compound	space group	system	functional	remark	result	measured
W4S3Se5	Pm	+2.4% shear strain between [010] and [001]	r2SCAN+rVV10	-	orientationally averaged effective hole mass (harmonic average) 0.708 m0	-
TaSc$_3$O$_7$	Cmmm	-	PBE	-	orientationally averaged effective hole mass (harmonic average) 0.714 m0	-
Pb$_4$S$_2$SeTe	I$\bar{4}$m2	-	PBE	doubtful: the gap is so narrow that the bands may be inverted	orientationally averaged effective hole mass (harmonic average) 0.126 m0	-
InS	C2/m	+1% equibiaxial strain in (001)	r2SCAN+rVV10	-	orientationally averaged effective hole mass (harmonic average) 0.354 m0; strain-induced change in total energy 1.168 meV atom⁻¹; average in-plane stress (tensile positive) 0.804 GPa	-
HfMgO$_3$	P4mm	-	PBEsol	doubtful	orientationally averaged effective hole mass (harmonic average) 1.782 m0	-
Mo2S3Se	P3m1	-	LDA (VWN)	-	orientationally averaged effective hole mass (harmonic average) 0.838 m0	-
TiSiC$_2$	P3m1	-0.75% equibiaxial strain in (0001)	RPBE	-	orientationally averaged effective hole mass (harmonic average) 0.339 m0	-
GeSi3O8	C2	-	PBEsol	-	orientationally averaged effective hole mass (harmonic average) 2.406 m0	-
SbBO$_3$	P2$_1$/m	-	PBE	-	orientationally averaged effective hole mass (harmonic average) 2.096 m0	-
wurtzite AlSb	P6$_3$mc	-3% equibiaxial strain in (0001)	LDA	-	orientationally averaged effective hole mass (harmonic average) 0.238 m0; strain-induced change in total energy 21.53 meV atom⁻¹; average in-plane stress (tensile positive) -4.218 GPa	unstrained AlSb (F-43m): hole mass 0.4 m_e (mean value)
AlYIn$_2$N$_4$	Cm	-	PBE	-	orientationally averaged effective hole mass (harmonic average) 1.460 m0; Voigt–Reuss–Hill shear modulus 50.42 GPa; modulus of elasticity (Hill average) 133.7 GPa; polycrystalline Poisson's ratio ν (Hill average) 0.325; polycrystalline longitudinal sound velocity 5.947 km/s	-
KLiTa2O6	C2	+1% biaxial strain in the (010) plane	PBEsol	doubtful	orientationally averaged effective hole mass (harmonic average) 1.605 m0	-
SrCaAsI	Pmm2	-	LDA	-	orientationally averaged effective hole mass (harmonic average) 0.831 m0	-
TiPbCaSrO$_6$	I$\bar{4}$	-2.25% equibiaxial strain in (001)	PBEsol	doubtful	orientationally averaged effective hole mass (harmonic average) 3.406 m0	-
AlIn$_4$P$_5$	R3m	under uniaxial strain of +2% in the [0001] direction, other dimensions fixed	r2SCAN+rVV10	-	orientationally averaged effective hole mass (harmonic average) 0.215 m0	-
CdGa2S4	Fd-3m	-1.2% uniaxial strain along [001]	PBEsol	doubtful	orientationally averaged effective hole mass (harmonic average) 0.665 m0	unstrained CdGa2S4 (I-4): hole mass 0.59 m_e (single crystal, 10 K, analysis of measured exciton spectra)